r2SCAN meta-GGA run on Pt5SiSb [P4/mmm] finished: heat of formation = -0.44 eV per atom
r²SCAN+rVV10 run on AcTeSe [P4bm] finished: heat of formation = -1.91 eV per atom
DFT (PBE) run on LiCdGaF₆ [P3̄1c] finished: heat of formation = -2.52 eV per atom
r²SCAN+rVV10 run on LiTlSb₂ [Pmmm] finished: heat of formation = -0.21 eV per atom
DFT (PBEsol) run on MoAlB MAB phase [Cmcm] finished: heat of formation = -0.48 eV per atom [experiment: formation enthalpy = -132 kJ/mol (layered orthorhombic MoAlB, ceramic, 298 K, thermal analysis and calorimetry with literature data for MoB and Al)]
r2SCAN meta-GGA run on CaCu₂Te₂ [P3̄m1] finished: heat of formation = -0.73 eV per atom
r2SCAN meta-GGA run on KAcSn₂O₆ [I4̄2m] finished: heat of formation = -2.35 eV per atom
r2SCAN meta-GGA run on CeThPt₂Sn₂ [P4̄m2] finished: heat of formation = -1.11 eV per atom
optB86b-vdW run on SnGeS2 [Pmn21] finished: heat of formation = -0.43 eV per atom
r2SCAN meta-GGA run on Y₂Si₂O(P₂O₇)₃ [R3̄c] finished: heat of formation = -2.79 eV per atom
r2SCAN meta-GGA run on W₃OsB₂ [Fmm2] finished: heat of formation = -0.20 eV per atom
r2SCAN meta-GGA run on Pt₂SeBr₂ [I4̄m2] finished: heat of formation = -0.38 eV per atom
r2SCAN meta-GGA run on alpha-quartz SiO2 [P3221] finished: heat of formation = -3.02 eV per atom [experiment: formation enthalpy = -910.7 kJ/mol (alpha quartz, single crystal, 298.15 K)]
r²SCAN+rVV10 run on YIrC [P4₂/mmc] finished: heat of formation = -0.61 eV per atom
r2SCAN meta-GGA run on LaY [P4/mmm] finished: heat of formation = 0.04 eV per atom
r²SCAN+rVV10 run on tellurium tetraiodide [I4/mmm] finished: heat of formation = 0.02 eV per atom [experiment: TeI4 (phase not stated): formation enthalpy = -45.18 kJ/mol (298.15 K, vapour pressure)]
r²SCAN+D4 run on Bi₃O₂S₂Cl [I4mm] finished: heat of formation = -1.04 eV per atom
r2SCAN meta-GGA run on B3 calcium oxide finished: heat of formation = -2.97 eV per atom [experiment: CaO (cubic, Fm-3m): formation enthalpy = -635.1 kJ/mol (298 K)]
r²SCAN+rVV10 run on Ba₂YPaO₆ [R3̄] finished: heat of formation = -3.70 eV per atom
r2SCAN meta-GGA run on NaLiUO₄ [Pmc2₁] finished: heat of formation = -2.83 eV per atom
r²SCAN+rVV10 run on GaAl₂AsSe₃ [Pmm2] finished: heat of formation = -0.80 eV per atom
rev-vdW-DF2 run on Sn2SeI2 [R-3m] finished: heat of formation = -0.49 eV per atom
r2SCAN meta-GGA run on Na2LiPdH6 [Fm-3m] finished: heat of formation = -0.24 eV per atom
DFT (PBEsol) run on NaHoTi2O6 [Pmn21] finished: heat of formation = -3.13 eV per atom
r2SCAN meta-GGA run on Nb₆RhIn [Pm3̄] finished: heat of formation = -0.17 eV per atom
HSE06 hybrid DFT run on NaLaSe₂ [R3̄m] finished: heat of formation = -1.95 eV per atom
HSE06 hybrid DFT run on NaGeTaO₅ [C2/c] finished: heat of formation = -2.38 eV per atom
r2SCAN meta-GGA run on BaAgCuS₂ [I4̄m2] finished: heat of formation = -1.01 eV per atom
r2SCAN meta-GGA run on LaNiPt₄ [P6̄m2] finished: heat of formation = -0.75 eV per atom
r2SCAN meta-GGA run on vanadium monohydride [I4̄m2] finished: heat of formation = -0.27 eV per atom
rev-vdW-DF2 run on BeCN₂ [I4̄m2] finished: heat of formation = -0.54 eV per atom
r²SCAN+rVV10 run on RaSrMg₂Se₄ [Cm] finished: heat of formation = -1.85 eV per atom